crystal & space group & case & method & remark & result & measured \\
\hline
VBiAl2O6 & R3 & - & PET-OMat-S (machine-learned potential) & - & softest optical mode frequency at q = 0 (negative if unstable) 130.9 cm^-1 & - \\
ordered W0.5Mo0.5O3 & Amm2 & at 3 GPa & GLLB-SC & doubtful & harmonic average of the effective mass of holes over crystal directions 1.709 m₀ & - \\
rock-salt strontium oxide & Fm-3m & - & SevenNet-0 (machine-learned potential) & - & cell volume per atom 17.7 Å³/atom & volume 14.99 Å³/atom (diffraction) \\
Sn3As4 & I-43d & - & PET-MAD-S 1.6 (machine-learned potential) & - & ΔE_f 0.12 eV atom⁻¹ & - \\
Mo2SSe3 & P-3m1 & P-3m1 order with 5% unlike pairs & DFT (LDA) & doubtful: it includes the strain energy of another functional's geometry & ΔE vs. P3m1 order 1.844 meV atom⁻¹ & - \\
GeSb2STe3 & - & isolated sheet, +3% uniaxial strain in its plane, at right angles to a shortest lattice vector & DFT (PBE) & doubtful & electron affinity (EA) 4.69 eV & - \\
KBiTe2 & R-3m & +1.6% biaxial strain in the (0001) plane & DFT (r2SCAN) & - & elastic strain energy 3.082 meV atom⁻¹; mean in-plane stress (negative in compression) 0.812 GPa & - \\
SnZn2GeN4 & Pc & - & DFT (PBE) & - & shortest Zn nearest-neighbour distance 2.030 angstrom; maximum first-shell bond length around zinc 2.126 angstrom & - \\
bismuth telluride (Bi2Te3) & R-3m & at 4.5 GPa & PBE+D3(BJ) & - & a-axis lattice constant 4.262 angstrom; unit-cell edge length c 29.37 angstrom; volumetric mass density 8.633 g/cm^3; mean nearest-neighbour distance 3.048 angstrom; average distance from the Bi site to its 6 nearest neighbors 3.092 angstrom & Bi2Te3 (trigonal, R-3m) at ambient pressure: a = 4.38 Å, density 7.86 g/cm³ \\
MnHfSi & P63/mmc & on the lattice of BeHfSi & DFT (PBE) & - & electronic density of states near the Fermi level (within about 0.2 eV) 0.894 states/eV per atom; maximum spin magnetic moment on a single atom 0.000 Bohr magnetons & - \\
beta-copper aluminum oxide & - & +2% biaxial strain in the (010) plane & rigid-ion Morse (force field) & doubtful: it relaxed to a cell whose proportions differ from the given one's by over 8% & elastic strain energy 4.649 meV atom⁻¹; mean in-plane stress (negative in compression) 4.252 GPa & - \\
InPN2 & P3m1 & on the lattice of InBN2 & DFT (PBEsol) & - & mean nearest-neighbour distance 1.772 angstrom; mean first-shell distance at the P site 1.610 angstrom & - \\
In3PSb2 & I-4m2 & +1.5% biaxial strain in the (001) plane & DFT (PBE) & - & a-axis lattice constant 4.603 angstrom; unit-cell edge length c 18.90 angstrom; volumetric mass density 5.132 g/cm^3; mean nearest-neighbour distance 2.763 angstrom; shortest In nearest-neighbour distance 2.676 angstrom; maximum first-shell bond length around indium 2.850 angstrom & - \\
ordered ZnS0.5Se0.5 & P3m1 & - & PBE+D3 & - & theoretical minimum direct energy gap 1.477 eV & - \\
Mg2Pb & Fm-3m & - & DFT (PBEsol) & - & a-axis lattice constant 6.829 angstrom; volumetric mass density 5.335 g/cm^3; mean nearest-neighbour distance 2.957 angstrom; shortest Mg nearest-neighbour distance 2.957 angstrom; maximum first-shell bond length around magnesium 2.957 angstrom & a = 6.82 Å (fluorite type (C1)), density 5.1 g/cm³ (antifluorite) \\
BeS2 & Cccm & - & PET-OMat-S (machine-learned potential) & - & cell volume per atom 21.1 Å³/atom & - \\
CuFeOTe & P4/nmm & - & rev-vdW-DF2 & - & magnetic moment 0.87 μB/atom & - \\
AgMnAl2 & P4/mmm & on the lattice of Al2MnCu & DFT (PBEsol) & - & magnetic moment 0.34 μB/atom & - \\
HfSi2O6 & C222 & - & GLLB-SC & - & electron band mass 0.61 m₀ & - \\
AlInCs2Cl6 & Fm-3m & - & DFT (LDA) & - & G_H 11.29 GPa; E_VRH 30.02 GPa; single-crystal elastic constant C11 60.84 GPa; single-crystal elastic constant C12 13.68 GPa; single-crystal elastic constant C44 6.55 GPa & - \\
ordered Sn0.0625Ge0.1875Si0.75 & R3m & - & PET-MAD-S 1.6 (machine-learned potential) & without LO-TO splitting & maximum zone-center phonon frequency (no LO-TO splitting) 491 cm^-1 & - \\
ordered InTe0.5Se0.5 & P-6m2 & - & rev-vdW-DF2 & - & ΔE_f -0.37 eV atom⁻¹ & - \\
Pt4ZrY & F-43m & at 15 GPa & DFT (PBEsol) & - & cell volume per atom 16.6 Å³/atom & - \\
ordered Hf0.25Zr0.75O2 & Pmmm & - & PBE0@PBE & - & theoretical band gap E_g 6.24 eV & - \\
Ba2PdWO6 & Fm-3m & on the lattice of Ba2NiWO6 & DFT (PBEsol) & - & electronic density of states near the Fermi level (within about 0.2 eV) 0.288 states/eV per atom & - \\
In2Ga3AuAs6 & P3m1 & - & DFT (LDA) & - & ΔE_f -0.14 eV atom⁻¹ & - \\
AlB2-type YB2 & P6/mmm & +1.6% biaxial strain in the (0001) plane & DFT (PBE) & - & lattice strain Δd/d_0 of the (0001) planes -0.652 % & - \\
CdPb3Se4 & C2/m & -1.5% biaxial strain in the (100) plane & GFN1-xTB (tight binding) & - & elastic strain energy 2.763 meV atom⁻¹; mean in-plane stress (negative in compression) -1.173 GPa & - \\
β-LiPb & Pm-3m & - & revPBE & - & cell volume per atom 23.6 Å³/atom & volume 21.84 Å³/atom (diffraction) \\
CaSr2TeO6 & C2/m & - & DFT (PBEsol) & - & volumetric mass density 5.247 g/cm^3; mean nearest-neighbour distance 2.083 angstrom; a-axis lattice constant 9.982 angstrom; cell length b 5.785 angstrom; unit-cell edge length c 5.857 angstrom; β (conventional cell) 124.8 deg & - \\
Hf2NbO6 & P-3m1 & - & DFT (PBEsol) & doubtful: the average over energy may be far from the value at the Fermi level itself, and can even change the other way & electronic density of states near the Fermi level (within about 0.2 eV) 0.701 states/eV per atom & - \\
molybdenum ditelluride (MoTe2) & - & isolated sheet & r2SCAN+SOC & - & electron affinity (EA) 3.70 eV & - \\